Simulation summary

Task: estimate the r2SCAN result for Zr6O (P-31m).
Answer: formation energy -0.86 eV/atom

Task: estimate the r2SCAN result for Dy3NpO8 (I4/mmm) (remark: 4f levels left out).
Answer: computed band gap 1.19 eV

Q: What does r2SCAN give for Fe4UP12 (Im-3)?
A: The volume is 13.7 Å³/atom.

Q: What does r2SCAN give for W3TcC4 (P-6m2)?
A: The magnetic moment is 0.00 μB/atom.

Task: estimate the r2SCAN result for α-Al2SrO4.
Answer: volume 13.7 Å³/atom
Experiment gives Al2SrO4 (P21) a volume of 13.71 Å³/atom (diffraction).

Q: What does r2SCAN give for W2IrAlY2O12 (P2_1)?
A: The density is 7.73 g/cm³, the energy above competing phases is 33 meV/atom and the cohesive energy is 6.56 eV/atom.

Task: estimate the r2SCAN result for Y6O6C2N4Te (P-3m1).
Answer: density 4.79 g/cm³, energy above competing phases 36 meV/atom and cohesive energy 6.72 eV/atom

Q: What does r2SCAN+rVV10 give for Ca5MgCd4O10 (C2/m)?
A: The shear modulus is 68 GPa and the Young's modulus is 174 GPa.

Q: What does HSE06 with spin-orbit coupling give for Sr2Cd2As3 (C2/m)?
A: The computed band gap is 0.77 eV.

Task: estimate the r2SCAN result for Hf3ZrO8 (P-42m).
Answer: electronic permittivity 4.82, lowest optical vibration at Γ 74 cm⁻¹ and highest vibration at Γ, with the longitudinal shift 730 cm⁻¹

Task: estimate the LDA result for Pt5La2B2 (P4/mmm).
Answer: formation energy -0.64 eV/atom

Q: What does r2SCAN+rVV10 give for In2AuPdRh (P2/m)?
A: The formation energy is -0.44 eV/atom.